According to rev-vdW-DF2, Np4O4IBr3 [I4mm] has a volume of 21.3 Å³ per atom.
At the MACE-MPA-0 (machine-learned potential) level, TiIrO$_{4}$ [Pmn2$_{1}$] shows a volume of 10.9 Å³ per atom.
At the r²SCAN level, BaAuNiF$_{6}$ [C2] shows a volume of 16.9 Å³ per atom.
According to SevenNet-l3i5 (machine-learned potential), TiNi$_{5}$ [F$\bar{4}$3m] has a volume of 11.7 Å³ per atom.
According to PBEsol, ordered Cd$_{0.2}$Hg$_{0.8}$Te [Imm2] has a volume of 34.4 Å³ per atom.
According to PBEsol, VFe2Pd2Pt4 [Cm] (remark: doubtful) has a volume of 13.9 Å³ per atom.
According to rVV10, Hf$_{3}$Zr$_{2}$S$_{2}$Se$_{8}$ [Cm] has a volume of 25.3 Å³ per atom.
At the LDA level, delta-TiN shows a volume of 9.1 Å³ per atom. In experiments on it, the volume is 9.51 Å³/atom (diffraction).
According to PBEsol, TaRuCoZn [F$\bar{4}$3m] has a volume of 13.4 Å³ per atom.
According to HSE06, FrK2H3 [P-3m1] has a volume of 26.5 Å³ per atom.
At the HSE06 level, Rb$_{2}$Li$_{2}$Zn$_{2}$TeS$_{3}$ [C2] shows a volume of 24.3 Å³ per atom.
According to PBEsol, Li$_{2}$SnS$_{3}$ [Cc] has a volume of 21.8 Å³ per atom. Measurements on Li2SnS3 (C2/c) find a volume of 18.06 Å³/atom (296 K, diffraction).
At the SevenNet-l3i5 (machine-learned potential) level, TiVO$_{3}$ [R3c] (remark: not the ground state) shows a volume of 10.8 Å³ per atom.
At the PBEsol level, Ba$_{2}$In$_{2}$O$_{5}$ [C2/m] shows a volume of 16.9 Å³ per atom. In experiments on Ba2In2O5 (Ima2), the volume is 16.97 Å³/atom (diffraction).
According to PET-OMat-S (machine-learned potential), Au$_{2}$Sb [P6$_{3}$/mmc] has a volume of 22.4 Å³ per atom.
At the rev-vdW-DF2 level, Ti$_{2}$SiF$_{2}$ [P$\bar{3}$m1] shows a volume of 12.9 Å³ per atom.